Computed values

formula & space group & system & measured & functional & atomic volume [Å^3/atom] \\
\hline
RuPd₃Ge₄ & Pm, no. 6 & biaxial ε∥ = +3%, (001) plane & - & PET-MAD-S 1.6 (machine-learned potential) & 16.2 \\
NbW₂Ge₂Si₄ & Fmm2, no. 42 & -1.5% [010] uniaxial strain & - & GGA-PBEsol & 14.1 \\
Co₄Pd₅PtNi₂ & P1, no. 1 & P1 ordered phase, 35% dissimilar pairs & - & PET-OMat-S (machine-learned potential) & 13.4 \\
Mg₄RhPd₂Ag & R-3m, no. 166 & biaxial ε∥ = +3%, (11-20) plane & - & SevenNet-0 (machine-learned potential) & 17.0 \\
Pd₃TeSSe₄ & P3m1, no. 156 & biaxial ε∥ = +0.5%, (0001) plane & - & r²SCAN+D3(BJ) & 20.0 \\
C₁₂H₁₂Te₄ & C2/m, no. 12 & at a pressure of 4.5 GPa & - & r²SCAN+D3(BJ) & 11.0 \\
Y₂PdMn₃In₄ & P-4m2, no. 115 & - & - & r²SCAN & 22.2 \\
ordered CuGa₀.₂Al₀.₈ & P4/mmm, no. 123 & - & - & PET-OMat-S (machine-learned potential) & 13.4 \\
YNi2Mg3 & P6/mmm & - & - & HSE & 18.6 \\
HfPdAu6 & C2/m & C2/m order with 50% unlike pairs & - & MACE-MPA-0 (machine-learned potential) & 17.8 \\
C₇H₅F₂NO & P2₁, no. 4 & at a pressure of 2 GPa & C7H5F2NO (P21) at ambient pressure: volume = 10.34 Å³/atom (123 K, diffraction) & rVV10 & 8.9 \\
SrMoS₄ & I4₁/amd, no. 141 & - & - & HSE & 29.4 \\